Calculated properties

DFT-r2SCAN predicts that orthorhombic Mn2SnS4 (space group Cmmm) has a Néel transition temperature of 173 K, a mean-field estimate of the ordering temperature of 239 K, a Weiss constant θ of -336 K, a spin-wave bandwidth of 29 meV and a max. magnon speed of 13 km/s. In experiments on it, the Néel temperature is 152 K (by magnetic measurements).

DFT-r2SCAN gives monoclinic CaMn2Bi2 (space group P21/m) a Néel transition temperature of 119 K, a mean-field estimate of the ordering temperature of 434 K, a Weiss constant θ of -999 K and a spin-wave bandwidth of 50 meV. In experiments on CaMn2Bi2 (P-3m1), the Néel temperature is 150 K (by magnetic susceptibility and heat capacity, on a single crystal).

DFT-r2SCAN gives tetragonal Mo2Fe (space group I4/mcm) a Néel transition temperature of 203 K, a mean-field estimate of the ordering temperature of 251 K, a Weiss constant θ of 93 K, a max. magnon speed of 47 km/s and a min. magnon speed of 33 km/s.

DFT-r2SCAN gives LaHfGa (space group P4/nmm) a Néel transition temperature of 120 K and a Weiss constant θ of 153 K.

DFT-r2SCAN predicts that monoclinic Mn3Pa2O8 (space group C2/m) has a Néel transition temperature of 46 K, a mean-field estimate of the ordering temperature of 165 K, a Weiss constant θ of -184 K, a spin-wave bandwidth of 16 meV and a max. magnon speed of 4.9 km/s.

r²SCAN+U+rVV10 predicts that monoclinic Tl2HgMnCl6 (space group C2/m) has a Néel transition temperature of 30 K, a mean-field estimate of the ordering temperature of 47 K, a spin-wave bandwidth of 7.8 meV, a max. magnon speed of 5.8 km/s and a min. magnon speed of 1.5 km/s.

DFT-r2SCAN gives monoclinic vanadyl molybdate (VMoO5) (space group Cm) a Néel transition temperature of 32 K.

DFT-r2SCAN predicts that Li4Cu3CrO8 (space group R-3m) has a Néel transition temperature of 240 K, a mean-field estimate of the ordering temperature of 424 K, a Weiss constant θ of -149 K and a spin-wave bandwidth of 179 meV.

DFT-r2SCAN gives orthorhombic iron orthoniobate (FeNbO4) (space group Pnc2) a Néel transition temperature of 171 K, a mean-field estimate of the ordering temperature of 341 K, a Weiss constant θ of -385 K, a spin-wave bandwidth of 38 meV, a max. magnon speed of 16 km/s and a min. magnon speed of 2.0 km/s. Experiment gives FeNbO4 (monoclinic, P2/c) a Curie-Weiss temperature of -122 K (fit above 60 K, minor α-Fe2O3 impurity, Curie-Weiss fit). Experiment gives FeNbO4 (phase not stated) a Néel temperature of 36.81 K (ceramic).

DFT-r2SCAN gives KFeVS3 (space group P21/m) a Néel transition temperature of 175 K, a mean-field estimate of the ordering temperature of 1180 K, a spin-wave bandwidth of 349 meV and a max. magnon speed of 52 km/s.

DFT-r2SCAN gives NaMnAs (space group P4/nmm) a Néel transition temperature of 351 K, a mean-field estimate of the ordering temperature of 1120 K, a spin-wave bandwidth of 132 meV and a max. magnon speed of 36 km/s.

DFT-r2SCAN predicts that tetragonal Fe2AlGe (space group P4/mmm) has a Néel transition temperature of 696 K, a mean-field estimate of the ordering temperature of 886 K, a Weiss constant θ of -879 K, a spin-wave bandwidth of 414 meV, a max. magnon speed of 110 km/s and a min. magnon speed of 79 km/s.